Calculated properties

1. Se5V, Mo at the vanadium position in a sheet, substitution level 1/6: TM spin polarisation near the Fermi level 11.20 %, net spin moment of the cell 5.438 μB, largest spin moment on one atom 1.115 μB
2. zinc molybdate (ZnMoO4), Li at the Zn position in a sheet, substitution level 1/6: HISS (remark: doubtful) net spin moment of the cell 1 μB
3. S4ScTa (P2/m), 2D sheet, 2-layer-thick film: DFT-LDA ionization energy 6.24 eV
4. Ba2PPd6Sn (R-3m), neutral Ba vacancy, 30 atoms per supercell, pure elements as reference: r2SCAN meta-GGA defect formation energy 3.65 eV
5. Pd2CdIn5 (Amm2): AM05 (remark: doubtful: it includes the strain energy of another functional's geometry) energy of formation -0.28 eV/atom
6. HfNbCSn (P-3m1): MACE-MPA-0 (machine-learned potential) energy of formation -0.66 eV/atom
7. Al3As4In4Sb3 (Cm), neutral Al on the As site (site 2 of 4), 42 atoms per supercell, pure elements as reference: r2SCAN meta-GGA defect formation energy 2.38 eV
8. (100)-oriented AgLiO4S surface (I-4), 7.6 Å thick film: HSE06 hybrid DFT mean distance to the nearest neighbour 1.649 Å, distance between the film's outermost nuclei 7.136 Å, shortest distance between two atoms 1.454 Å
9. A15 V3Ir (Pm-3n), Sb substituting for Ir, 1 in 8: DFT (PBEsol) density of states within about 0.4 eV of the Fermi level 0.885 states/eV per atom
10. ordered YTe0.5Se0.5 (P6_3/mmc), P at the Se position, substitution level 1/8: DFT (PBEsol) substitution energy -0.21 eV
11. Cd5SeTe5Zn (Cm), Sb at the Te position (site 1 of 5), substitution level 1/15: r2SCAN meta-GGA lattice constant a 16.83 Å, lattice constant b 4.474 Å, lattice constant c 10.90 Å, mean distance from the doped site to its 4 nearest neighbours 2.718 Å, change in volume per atom -0.213 %
12. InSSb (C2/m): PET-OMat-S+D3(BJ) (machine-learned potential) bulk modulus 21 GPa
13. AlAu5Mn (P4/mmm), Zn at the Mn position, substitution level 1/4: r2SCAN meta-GGA density of states within about 0.4 eV of the Fermi level 0.297 states/eV per atom, spin polarisation near the Fermi level -2.38 %, net spin moment of the cell 4.498 μB, largest spin moment on one atom 4.521 μB
14. Ba2CuN2 (I4/mmm): r2SCAN meta-GGA volume 21.3 Å³/atom
15. wolframite-type NiMoO4 (P2/c), (001) surface, 7.3 Å film: HSE06 hybrid DFT (remark: not the ground state) calculated band gap 2.64 eV; vs measured: bulk NiMoO4 (P2/c): band gap = 1.7 eV (polycrystal, 295 K, optical reflectance edge)
16. (101)-oriented Ga6La surface (P4/nbm), 11.8 Å thick film: DFT (PBEsol) mean distance to the nearest neighbour 2.570 Å, distance between the film's outermost nuclei 11.55 Å, shortest distance between two atoms 2.414 Å